r2SCAN gives the (113) triclinic copper germanide Cu13Ge2 surface (P-1) a r²SCAN adsorption energy of F of -0.466 eV.
r2SCAN gives the (110) tetragonal barium praseodymium palladium oxide BaPr2PdO5 surface (P4/mbm) a surface formation energy of 1.41 J m-2.
HSE06 predicts that cubic barium scandium oxide BaScO3 (Pm-3m) (remark: the magnetic order is undecided) has a maximum on-site magnetic moment of 0.36 Bohr magnetons, a spontaneous magnetization of 0.16 T and a lowest energy among non-FM spin configurations, referenced to FM of 20 meV per magnetic atom.
r2SCAN+U predicts that trigonal CeCrSbO6 (P-31c) has an incompressibility of 176 GPa.
r2SCAN predicts that rhombohedral Zr3TaC2N2 (R-3m) has a net magnetization of 0.00 μB per atom.
r2SCAN (on a learned potential's structures, which DFT didn't relax again where its forces were small, with any size correction from that potential's own relaxations) gives orthorhombic strontium aluminum oxide Sr2Al2O5 (Ima2) an interstitial Cu migration barrier along the lowest-energy path of 1.064 eV.
r2SCAN+rVV10 predicts that orthorhombic palladium telluride Pd2Te (Pnma) has a shear modulus G of 15 GPa and an elastic modulus (E) of 44 GPa.
r2SCAN+rVV10 gives Pb15NbTe24 (P1) an incompressibility of 31 GPa.
the study of a defect in HSE06 (with r2SCAN's lattice and size correction) gives substitutional W on the vanadium site in tetragonal gallium vanadium oxide GaVO4 (I-4) a donor level below the CBM (HSE06) of 1.01 eV and a distance of the deepest charge transition level from the closer band edge, calculated with HSE06 of 1.01 eV.
r2SCANh predicts that hexagonal thallium scandium sulfide TlScS2 (P6_3/mmc) has a calculated minimum vertical gap between the valence and conduction bands of 2.62 eV, a calculated Eg^SOC of 1.40 eV, a crystallographic density Dx of 5.61 g cm⁻³ and an E_compound − E_competing phases of -19 meV atom⁻¹. Experiment gives it a band gap of 1.51 eV (optical).
r2SCAN predicts that tetragonal Fe-Ni-Sn compound Fe4Ni15Sn (P4/m) has a net magnetization of 1.12 μB per atom.
r2SCAN gives the (011) surface of VW (Cmmm) an electron work function of 3.97 eV.